First-principles data

Compound & Symmetry & System & Method & Remark & Calculated band-gap energy [eV] & experimental value \\
\hline
As$_{2}$Sb$_{2}$SeTe$_{5}$ & Pm & - & HSE06@PBE & doubtful: the k-points may have missed a band edge, or a crossing of bands & 0.37 & - \\
Hf2ZrTaSe8 & P2/m & - & GGA-PBE & - & 0.00 & - \\
Heusler FeCo2In & Fm-3m & - & TPSS & - & 0.00 & - \\
NbIrCoNi & Pmmm & - & GGA-PBE & - & 0.00 & - \\
Sn$_{3}$GeO$_{8}$ & C2/m & under uniaxial strain of -0.8% in the [010] direction & PBE0@PBE & - & 3.49 & - \\
MnCoGe & P6$_{3}$/mmc & -1% equibiaxial strain in (0001) & GGA-PBEsol & - & 0.00 & - \\
SnGeSi$_{2}$O$_{8}$ & Imm2 & under uniaxial strain of +0.5% in the [010] direction & optB88-vdW & - & 2.18 & - \\
Li$_{7}$TaO$_{6}$ & R3 & under uniaxial strain of -0.5% in the [0001] direction & HSE06@PBE & - & 6.46 & - \\
CdZn3SSe3 & R3m & - & DFT-LDA & - & 1.10 & - \\
Al$_{4}$TiC$_{4}$ & P$\bar{3}$m1 & under uniaxial strain of +3% in the [1$\bar{1}$00] direction & GGA-PBE & - & 0.00 & - \\
GaAl2As3 & P3m1 & +1.6% uniaxial strain along [1-100] & GW (G₀W₀@PBE) & - & 1.77 & - \\
Ga3As2Sb & P2/m & - & DFT-LDA & - & 0.00 & - \\
GeHgLa$_2$O$_6$ & P4/mmm & - & WC & - & 0.00 & - \\
YPb$_{2}$NbO$_{6}$ & Amm2 & - & GGA-PBEsol & - & 2.74 & - \\
Nb$_{3}$Mo$_{3}$Al$_{2}$ & R32 & - & GGA-PBE & - & 0.00 & - \\
Na4GeCS6 & Cm & - & HSE06@PBE & - & 2.35 & - \\
SnMoSe$_{4}$ & P2/m & - & r2SCAN+rVV10 & - & 0.00 & - \\
GeSi$_{3}$ & Cm & - & GGA-PBE & - & 0.55 & - \\
InScN$_{2}$ & P3m1 & +2% [1$\bar{1}$00] uniaxial strain, lateral dimensions fixed & PBE0 & - & 3.05 & - \\
W$_{3}$MoS$_{4}$Se$_{4}$ & Pmm2 & -1% equibiaxial strain in (010) & optB88-vdW & - & 0.87 & - \\
ε-InSe & - & - & PBE+D3 & - & 0.28 & band gap 1.31 eV (4 K, near-band-edge photoluminescence peak) \\
GeS2 & Ibam & on the lattice of SiS2 & r2SCAN+D3(BJ) & - & 2.06 & unstrained GeS2 (amorphous): optical gap 3.07 eV (298 K, Tauc gap) \\
Sn$_{2}$SSe$_{3}$ & C2/m & -2% equibiaxial strain in (100) & PBEsol+D3 & - & 0.46 & - \\
AuBO$_{2}$ & R$\bar{3}$m & - & r²SCAN & - & 0.00 & - \\